According to PBEsol, La2Zn5Al (space group Amm2) has an E_form of -0.36 eV per atom.

According to r2SCAN, Ba2CuZr3F20 (space group P1) (remark: the magnetic order is undecided) has a site magnetic moment (max.) of 1.22 μB, a μ_0M_s of 0.09 T and an E(lowest non-FM order) − E(FM) of 0.0 meV per magnetic atom.

According to r2SCAN+U, Ni16Sn15PO48 (space group R3) has an E_form of -1.60 eV per atom.

According to r2SCAN, Gd2Pt (space group Pnma) has a modulus of rigidity of 20 GPa and an elastic modulus of 56 GPa.

At the r2SCAN level, interstitial S (S_i) in Hf2Ti3N4 (space group P-3m1) shows a binding energy (BE) of one additional S atom of 0.71 eV, a partial atomic volume of a single added S atom of 14.1 Å^3 and a change in total cell magnetisation on addition of one sulfur atom of 0.00 μB.

At the HSE06+D3 level, NaInO2 (sodium indate) (space group R-3m) shows a calculated electronic band gap of 3.80 eV. In the lab, it shows a band gap of 3.9 eV (rhombohedral delafossite, powder, diffuse reflectance spectroscopy).

At the r2SCAN level, Sc8OsV7O32 (space group C2) shows an E_form of -2.98 eV per atom.

According to r2SCAN+rVV10 with the RPA's correction, a neutral Zn vacancy in chalcopyrite ZnSiAs2 (space group I-42d) has a Zn vacancy formation energy with RPA correction of 2.65 eV.

According to r2SCAN, Sc5In2O2 (space group Imma) has a calculated electronic band gap of 0.00 eV.

According to r2SCAN, Ca3AlO (space group Pm-3m) has a K_0 of 55 GPa.

According to r2SCAN, HoRhIn (space group P-62m) (remark: 4f moments left out) has a total magnetic moment per atom of 0.00 Bohr magnetons per atom.

According to the study of doping limits (r2SCAN, against HSE06's band edges), Cs2BaP2O6 (space group R-3m) has an E_CBM − E_pin for n-type doping of 2.69 eV.

According to PBEsol, ScTaRu2 (space group Fm-3m) has a K_0 of 224 GPa.

According to r2SCAN, interstitial Cd (Cd_i) in ordered Sc0.25Al0.75N (space group Cm) (remark: with the framework broken) has a binding energy (BE) of one additional Cd atom of -7.82 eV.

At the r2SCAN+rVV10 level, 1T-titanium(IV) telluride shows a mean atomic volume of 27.3 Å^3/atom. When TiTe2 (P-3m1) is measured, the volume is 26.76 Å³/atom (diffraction).

At the r2SCAN level, the Sc2PdAl (101) surface (space group P4/mmm) shows a work function φ of 3.60 eV.